Calculated properties

When antiperovskite Mn3GaC (space group Pm-3m) is calculated with PBEsol, the density of states within about 0.2 eV of the Fermi level is 0.744 states/eV per atom, the spin polarisation near the Fermi level is -38.90 % and the largest spin moment on one atom is 1.349 μB. Measurements on Mn3GaC (Pm-3m) find an ordered moment of 1.8 μB (for Mn, neutron diffraction).
When Cu3Se2 (space group Cmm2) (-3.6% biaxial strain in the (001) plane, other dimensions held) is calculated with SCAN, the density of states within about 0.2 eV of the Fermi level is 0.769 states/eV per atom.
We ran PBE on NiCrAs (space group P-62m) ((0001) plane strained biaxially by -3.6%, remaining dimensions unchanged) (remark: doubtful) and found that its density of states within about 0.2 eV of the Fermi level is 0.583 states/eV per atom, its spin polarisation near the Fermi level is 45.81 % and its energy relative to the unstrained cell is 34.57 meV/atom.
We ran PBE on Ta2SiC (space group P4/mmm) and found that its density of states within about 0.2 eV of the Fermi level is 0.464 states/eV per atom, its mean Fermi velocity is 6.703 10⁵ m/s, its shear modulus (Hill average) is 116.3 GPa, its Young's modulus (Hill average) is 294.9 GPa, its elastic constant C11 is 362.7 GPa and its elastic constant C12 is 196.4 GPa.
When AgW (space group Cmmm) is calculated with PBEsol, the density of states within about 0.2 eV of the Fermi level is 0.666 states/eV per atom and the mean Fermi velocity is 5.763 10⁵ m/s.
When La2NP (space group R-3m) is calculated with PBEsol (remark: doubtful), the density of states within about 0.2 eV of the Fermi level is 0.128 states/eV per atom.
When TlNbCGe (space group R3m) is calculated with revTPSS, the density of states within about 0.2 eV of the Fermi level is 0.407 states/eV per atom and the mean Fermi velocity is 5.821 10⁵ m/s.
We ran r2SCAN+rVV10 on NiCoIrMo (space group Pmmm) ([100]–[001] shear strain: +4.5%) and found that its density of states within about 0.2 eV of the Fermi level is 1.005 states/eV per atom and its mean Fermi velocity is 2.606 10⁵ m/s.
When SnNi2Sc2Se (space group R3m) (with the lattice vectors of Sc2Ni2SnTe) is calculated with PBE (remark: doubtful), the density of states within about 0.2 eV of the Fermi level is 0.115 states/eV per atom.
When InBNSb (space group Cm) (P = 1.5 GPa) is calculated with optB88-vdW, the density of states within about 0.2 eV of the Fermi level is 0.322 states/eV per atom and the mean Fermi velocity is 6.868 10⁵ m/s.
We ran r2SCAN on Cd3Y (space group Fm-3m) (P = 3 GPa) and found that its density of states within about 0.2 eV of the Fermi level is 0.290 states/eV per atom and its mean Fermi velocity is 9.191 10⁵ m/s.
When MoWTaP3 (space group P3m1) ([0001] axis strained uniaxially by +3%) is calculated with revPBE (remark: doubtful: the k-mesh, or the interpolation on it, may be too coarse), the density of states within about 0.2 eV of the Fermi level is 0.424 states/eV per atom.
We ran LDA on Co2IrTa (space group P4/mmm) ([110]–[001] shear strain: +3.38%) and found that its density of states within about 0.2 eV of the Fermi level is 0.885 states/eV per atom and its mean Fermi velocity is 2.928 10⁵ m/s.
We ran r2SCAN on Ag and found that its density of states within about 0.2 eV of the Fermi level is 0.262 states/eV per atom and its mean Fermi velocity is 14.63 10⁵ m/s.
We ran PBEsol on NiFeLi2O4 (space group I-4m2) (biaxial ε∥ = +0.8%, (110) plane) and found that its density of states within about 0.2 eV of the Fermi level is 0.594 states/eV per atom, its spin polarisation near the Fermi level is -46.46 %, its largest spin moment on one atom is 2.823 μB, its energy relative to the unstrained cell is 0.511 meV/atom and its mean in-plane stress, positive in tension is 1.947 GPa.
We ran SCAN on MgHfTi2 (space group Pmm2) (at 8 GPa) and found that its density of states within about 0.2 eV of the Fermi level is 1.155 states/eV per atom.
We ran WC on ZnMgOsTa (space group P4mm) (P = 8 GPa) and found that its density of states within about 0.2 eV of the Fermi level is 0.483 states/eV per atom and its mean Fermi velocity is 4.342 10⁵ m/s.
When HfNbC2 (space group P4/mmm) is calculated with PBEsol, the density of states within about 0.2 eV of the Fermi level is 0.298 states/eV per atom, the mean Fermi velocity is 7.084 10⁵ m/s, the Drude plasma energy (mean over directions) is 6.074 eV, the Drude plasma energy (in the basal plane) is 5.865 eV, the Drude plasma energy (along c) is 6.472 eV and the resistivity times mean free path, ρλ (mean over directions) is 10.02 10⁻¹⁶ Ω m².
When ReMoSe4 (space group P-6m2) is calculated with r2SCAN, the density of states within about 0.2 eV of the Fermi level is 0.645 states/eV per atom.
When ZrHf (space group P-6m2) (P = 1.5 GPa) is calculated with LDA, the density of states within about 0.2 eV of the Fermi level is 0.945 states/eV per atom and the mean Fermi velocity is 2.968 10⁵ m/s.
When CuPt-ordered In2AsSb is calculated with PBE+D3 (remark: doubtful), the density of states within about 0.2 eV of the Fermi level is 0.040 states/eV per atom.
When NiPtMo2 (space group Pmmm) (with the lattice vectors of Fe2PtNi) is calculated with vdW-DF-cx, the density of states within about 0.2 eV of the Fermi level is 0.820 states/eV per atom and the mean Fermi velocity is 3.548 10⁵ m/s.
When Ni2Fe3 (space group P4/mmm) is calculated with vdW-DF-cx, the density of states within about 0.2 eV of the Fermi level is 0.693 states/eV per atom, the spin polarisation near the Fermi level is -11.77 % and the largest spin moment on one atom is 2.502 μB. In the lab, Fe0.6Ni0.4 (alloy, Fm-3m) shows an ordered moment of 2.44 μB (polycrystal, for Fe, 298 K, disordered, neutron scattering).
We ran PBEsol on FeRh (space group Cmmm) and found that its density of states within about 0.2 eV of the Fermi level is 1.249 states/eV per atom, its mean Fermi velocity is 3.645 10⁵ m/s, its spin polarisation near the Fermi level is -22.25 % and its largest spin moment on one atom is 2.864 μB. Experimentally, FeRh (Pm-3m) has an ordered moment of 3.3 μB (for Fe, neutron diffraction).